DFT results

compound  symmetry  system  theory  atomic volume [Å3/atom]  measured
Ge5Si5C4  R3m  at 6 GPa  MACE-MPA-0 (machine-learned potential)  14.6  -
Ge₃MoNb₂Si₃  C2  -  PBEsol  14.8  -
UPd2Si2  I4/mmm  -  MACE-MPA-0 (machine-learned potential)  17.1  volume 17.67 Å³/atom (diffraction)
C₉Si₂Sn  P4̄m2  uniaxial strain ∥ [110]: +1.2%  PBEsol  8.6  -